{"formula": "CNbTa", "sg": "P2₁/m, No. 11", "xc": "PBEsol+DMFT", "computed bandgap energy [eV]": 0.0}
{"formula": "Ni₂Si₂Yb", "sg": "I4/mmm, No. 139", "xc": "HSE12s", "computed bandgap energy [eV]": 0.0}
{"formula": "YTeBr", "sg": "P4/nmm", "case": "on the lattice of YTeCl", "xc": "HSEsol", "computed bandgap energy [eV]": 1.1}
{"formula": "Br₄Si", "sg": "I-42m, No. 121", "case": "at 2 GPa", "xc": "DD-RSH-CAM", "computed bandgap energy [eV]": 6.9}
{"formula": "La₂O₆VZn", "sg": "R-3, No. 148", "xc": "HSE06", "computed bandgap energy [eV]": 2.8}
{"formula": "GaS", "sg": "R-3m, No. 166", "lab value": "GaS (3-layer polytype, R-3m): band gap = 2.55 eV (film, room-temperature photoluminescence)", "xc": "r2SCAN+rVV10", "computed bandgap energy [eV]": 2.0}
{"formula": "AgPtTi", "sg": "I4mm, No. 107", "xc": "HISS", "computed bandgap energy [eV]": 0.0}
{"formula": "AsC₂Hf₄In", "sg": "P-6m2, No. 187", "xc": "HSE06", "computed bandgap energy [eV]": 0.0}
{"formula": "AsO₂", "sg": "P2₁, No. 4", "xc": "rev-vdW-DF2", "computed bandgap energy [eV]": 2.5}
{"formula": "In₃Pd₃Pt₃Sc₂Zr", "sg": "Imm2, No. 44", "case": "+2% biaxial strain in the (100) plane", "xc": "HISS", "computed bandgap energy [eV]": 0.0}
{"formula": "Zr5Te", "sg": "Cmmm", "case": "at 8 GPa", "xc": "HSE06", "computed bandgap energy [eV]": 0.0}
{"formula": "GeMg₂O₄", "sg": "Imma, No. 74", "case": "at 8 GPa", "lab value": "GeMg2O4 (spinel, Fd-3m): optical gap = 5.1 eV (film, spectroscopic ellipsometry)", "xc": "rev-vdW-DF2", "computed bandgap energy [eV]": 3.3}
{"formula": "InOSc₃", "sg": "Pmmm, No. 47", "xc": "HSE06", "computed bandgap energy [eV]": 0.0}
{"formula": "ZrSn2Ga", "sg": "I4/mmm", "xc": "HSE06", "computed bandgap energy [eV]": 0.0}
{"formula": "BBaS₃", "sg": "P1, No. 1", "xc": "r2SCAN0", "computed bandgap energy [eV]": 3.4}
{"formula": "AlC₂Hf₂InSc₄", "sg": "I4/mmm, No. 139", "xc": "HISS+SOC", "computed bandgap energy [eV]": 0.0}